DFT results

Calculations on monoclinic Zr₄N₃ (space group C2/m) with HSE06 yield a ΔH_f of -1.65 eV atom⁻¹.
With r²SCAN+rVV10, we obtain for orthorhombic ordered PbZr₀.₅Ti₀.₅O₃ (space group Pmm2) (-1.5% (001) biaxial strain) (remark: doubtful) an average electron effective mass of 1.14 m_0.
Calculations on tetragonal Cs₄RbAuO₂Se (space group P4/mmm) with SevenNet-l3i5 (machine-learned potential) yield a modulus of rigidity (Hill average) of 6.59 GPa, an E_VRH of 17.82 GPa, a C11 of 33.47 GPa, a C12 of 8.49 GPa, a C13 of 12.55 GPa and a C33 of 51.50 GPa.
With HSE06, we obtain for rhombohedral rubidium dibromoiodide (space group R3̄m) (in the KIBr₂ lattice) a calculated smallest direct gap of 3.225 eV and a directionally averaged hole effective mass (harmonic mean) of 1.760 m_0.
With rev-vdW-DF2, we obtain for tetragonal In₂AlAs₃ (space group I4/mmm) an average DOS within approximately ±0.2 eV of the Fermi level of 0.512 states/eV per atom.
With PBEsol, we obtain for monoclinic PdAu₂ (space group C2/m) an average volume per atom of 16.1 Å³ per atom.
Calculations on triclinic Al₄B₂N₂As₃P (space group P1) with HSE06 yield a calculated smallest direct gap of 0.965 eV and a 50th-percentile optical transition energy of 6.046 eV.
Calculations on CoMoSe4 (space group P2/c) with PET-OMat-S (machine-learned potential) yield a modulus of rigidity (Hill average) of 54.58 GPa, an E_VRH of 138.0 GPa, a Poisson's ratio (Hill) of 0.264, a speed of sound (longitudinal, polycrystalline) of 4.951 km s⁻¹, a polycrystalline shear wave velocity of 2.802 km s⁻¹ and a Debye temperature from elastic constants of 349.2 K.
Calculations on trigonal Hg₅BeS₃Se₃ (space group P3m1) with r2SCAN yield an average volume per atom of 25.8 Å³ per atom.
Calculations on Ni2AgS4 (space group P2/m) (at 6 GPa) with r2SCAN yield a maximum first-shell bond length around sulfur of 2.692 Å and a (V − V_0)/V_0 of -6.345 %.
When unstrained ZnTa2O6 (Pbcn) is measured, the band gap is 4.36 eV. Calculations on trirutile zinc tantalate (+1% (100) biaxial strain) with HSE06 yield a calculated smallest direct gap of 4.410 eV and a 50th-percentile optical transition energy of 8.605 eV.
Measurements on unstrained YNiSb (F-43m) find a volume of 20.96 Å³/atom (diffraction). Calculations on half-Heusler YNiSb (-0.8% (001) biaxial strain) with PET-MAD-S 1.6 (machine-learned potential) yield an average volume per atom of 20.9 Å³ per atom.
With HSE06, we obtain for trigonal GeAs₄S₇ (space group P3̄m1) (remark: doubtful: it includes the strain energy of another functional's geometry) a ΔH_f of 0.01 eV atom⁻¹.
Calculations on Pt5Sn2 (space group P4/mmm) with mBEEF yield a ΔH_f of -0.43 eV atom⁻¹.
Calculations on tetragonal Nb₂MoN₃ (space group I4/mmm) with LAK yield a calculated band-gap energy of 0.00 eV.
With PET-OMat-S (machine-learned potential), we obtain for hexagonal WNi₃ (space group P6₃/mmc) an average volume per atom of 11.9 Å³ per atom.